Comparing methods with experiment: volume

### RbUF5 (P21/c)
| source | value | notes |
|---|---|---|
| r²SCAN+U | 16.39 Å³/atom | calculated |
| experiment | 16.43 Å³/atom | 295 K, diffraction |

### C16H12F16I2N2 (P-1)
| source | value | notes |
|---|---|---|
| r²SCAN+rVV10 | 11.54 Å³/atom | calculated |
| experiment | 12.42 Å³/atom | 200 K, diffraction |

### C18H18N4NiO6 (P-1)
| source | value | notes |
|---|---|---|
| r²SCAN+rVV10 | 9.19 Å³/atom | calculated |
| experiment | 9.58 Å³/atom | 295 K, diffraction |

### Sc(HPO4)(H2PO4)·H2O (P21/c)
| source | value | notes |
|---|---|---|
| r²SCAN | 10.37 Å³/atom | calculated |
| experiment | 10.12 Å³/atom | 173 K, diffraction |